DFT results

Crystal; Space group; System; Functional; Remark; ω_max(Γ) [cm^-1]; experiment
hexagonal intermetallic MoRh; P-6m2; -; PET-MAD-S 1.6 (machine-learned potential); without LO-TO splitting; 219; -
rhombohedral Ba3GeS4O; R3m; -; r²SCAN; without LO-TO splitting; 680; -
orthorhombic GaAl2N3 (gallium aluminum nitride); Immm; at 6 GPa; r²SCAN; without LO-TO splitting; 694; -
Pb2Hg4STe5; P3m1; -; SOGGA; without LO-TO splitting; 172; -
cubic intermetallic TaCu3; Pm-3m; -; r²SCAN; without LO-TO splitting; 177; -
tetragonal tantalum phosphide; I4_1md; uniaxial [001] strain of -2.4%; vdW-DF2; without LO-TO splitting; 390; unstrained TaP (I41md): highest zone-centre phonon 411 cm⁻¹ (single crystal, Raman at room temperature)
WCo3Al2; P4/mmm; -; EAM (force field); "doubtful: it relaxed to a cell whose proportions differ from the given one's by over 8%; without LO-TO splitting"; 291; -
Na2GeBr4; Cmmm; on the lattice of Na2SnBr4; r²SCAN; without LO-TO splitting; 189; -
CsCl-type PtAl; -; -; HSE; without LO-TO splitting; 217; -
CdPbGeO4; Pmc21; -0.8% biaxial strain in the (100) plane; GGA-PBEsol; without LO-TO splitting; 503; -
cristobalite-type BAsO4; I-4; +2.4% biaxial strain in the (110) plane; GGA-PBEsol; without LO-TO splitting; 940; -
hexagonal intermetallic YPd2Al; P6_3/mmc; shear strain of +1.12% between the [11-20] and [1-100] directions; PET-OMAD-S (machine-learned potential); without LO-TO splitting; 294; -
rhombohedral magnesia; R3m; -; rigid-ion Morse (force field); without LO-TO splitting; 689; MgO (rocksalt, Fm-3m): highest zone-centre phonon 396 cm⁻¹ (single crystal, 300 K, infrared spectroscopic ellipsometry)
orthorhombic oxygen; Cmcm; at 3 GPa; r2SCAN+D3(BJ); without LO-TO splitting; 1617; -
tetragonal NaTbO2 (sodium terbium oxide); I4_1/amd; (001) in-plane biaxial strain of -0.5%; GGA-PBEsol; without LO-TO splitting; 389; -
trigonal SrLaAg2Ge2 (strontium lanthanum silver germanide); P-3m1; -; GGA-PBEsol; "doubtful: it relaxed to a cell whose proportions differ from the given one's by over 8%; without LO-TO splitting"; 183; -
AlPS2Se2; C2; -; PET-OMat-S+D3(BJ) (machine-learned potential); without LO-TO splitting; 516; -
orthorhombic ordered Cd0.75Zn0.25Te; Amm2; -; PET-OMat-S+D3(BJ) (machine-learned potential); without LO-TO splitting; 166; -
tetragonal LaRhAsO; P4/nmm; -; GGA-PBEsol; without LO-TO splitting; 418; -
tetragonal PbCdSn2Sb4 (lead cadmium tin antimonide); I-4; (001) in-plane biaxial strain of -0.8%; r²SCAN; without LO-TO splitting; 169; -
Nb2O2IBr3; P1; -; r2SCAN+D3(BJ); without LO-TO splitting; 503; -
hexagonal niobium diarsenide; P6_422; -; GGA-PBEsol; without LO-TO splitting; 206; NbAs2 (monoclinic, C2/m): highest zone-centre phonon 300 cm⁻¹ (single crystal, 10 K, polarized Raman scattering)
rhombohedral tantalum(IV) sulfide; R-3m; -; LDA; without LO-TO splitting; 378; TaS2 (2H, P63/mmc): highest zone-centre phonon 404 cm⁻¹ (single crystal, 300 K, Raman spectroscopy)
tetragonal BaVO2H; P4/mmm; -; GGA-PBEsol; without LO-TO splitting; 929; -
monoclinic ordered Rb1.25K0.75S; Pm; -; r²SCAN; without LO-TO splitting; 199; -
orthorhombic Rb2Li2CaZnSe4; C222; shear strain of +1.12% between the [010] and [001] directions; GGA-PBEsol; without LO-TO splitting; 400; -
rhombohedral Ba3Mg3AsP2H3; R3; -; HSE; without LO-TO splitting; 970; -
tetragonal MgCd2WN4 (magnesium cadmium tungsten nitride); I-42m; -; PET-MAD-S 1.6 (machine-learned potential); without LO-TO splitting; 846; -
orthorhombic intermetallic TiNbRu3Ga; Amm2; uniaxial [001] strain of +3%; GGA-PBEsol; without LO-TO splitting; 268; -
ceria (CeO2); Fm-3m; -; r²SCAN; without LO-TO splitting; 436; highest zone-centre phonon 462 cm⁻¹ (cubic fluorite, powder, Raman spectroscopy)
Ti4Co3Cu; Pmmm; +3% shear strain between [100] and [010]; PET-OMat-S (machine-learned potential); without LO-TO splitting; 295; -
rhombohedral CaIn2TiO6 (calcium indium titanium oxide); R3; -; r²SCAN; without LO-TO splitting; 644; -